First-principles data

## AlBNP (P-6m2)
HSE06@PBE results
calculated band gap: 0.45 eV

## Ta2WGe6 (C222), -3% uniaxial strain along [100]
DFT-PBE results
volume: 15.8 Å³ per atom

## Y2ScAlN4 (R3m)
MACE-MPA-0 (machine-learned potential) results
bulk modulus: 185 GPa

## Ag2PbPAs (P4mm)
PET-OMAD-S (machine-learned potential) results
elastic constant C11: 71.09 GPa
elastic constant C12: 50.38 GPa
elastic constant C13: 41.67 GPa
elastic constant C33: 81.06 GPa
elastic constant C44: -6.24 GPa

## hafnium(IV) telluride (P-3m1)
optB88-vdW results
density of states within about 0.2 eV of the Fermi level: 0.229 states/eV per atom
mean Fermi velocity: 4.070 10⁵ m/s

## Pb2SnTiO6 (P4/mmm)
SCAN results
calculated smallest direct gap: 2.251 eV

## AuCuSn2 (P-3m1), +3% uniaxial strain along [1-100]
PET-MAD-S 1.6 (machine-learned potential) results
volume: 20.9 Å³ per atom

## BaSrW2O6 (Fm-3m)
DFT-PBE results
remark: doubtful: it includes the strain energy of another functional's geometry
energy of formation: -2.46 eV per atom

## SmRuSi (P4/nmm)
LDA (VWN) results
net moment: 2.00 μB per atom
experiment: saturation moment per atom 0.05 μB (magnetization)

## CdZn2O3 (P6_3mc), +2.4% uniaxial strain along [0001]
optB88-vdW results
remark: without LO-TO splitting
top optical phonon: 576 cm⁻¹

## CaMg3H8 (Immm), at 3 GPa
DFT-PBEsol results
mean electron mass: 0.56 electron masses

## MgZrRuAl (F-43m)
DFT-PBEsol results
density of states within about 0.2 eV of the Fermi level: 0.743 states/eV per atom
mean Fermi velocity: 3.389 10⁵ m/s